Computed values

According to DD-RSH-CAM+SOC, Sr2OTe in P4/nmm has a calculated lowest direct bandgap of 3.236 eV. According to QSGW, NaLi2P in Fm-3m has a calculated lowest direct bandgap of 4.104 eV. As measured, AlN (F-43m) has a smallest direct gap of 5.93 eV (film, spectroscopic ellipsometry). At the PBE0 level, AlN in F-43m (-0.75% uniaxial strain along [111]) shows a calculated lowest direct bandgap of 6.527 eV. According to HSE, Cs2Li4Br5Cl in I-42m has a calculated lowest direct bandgap of 5.824 eV.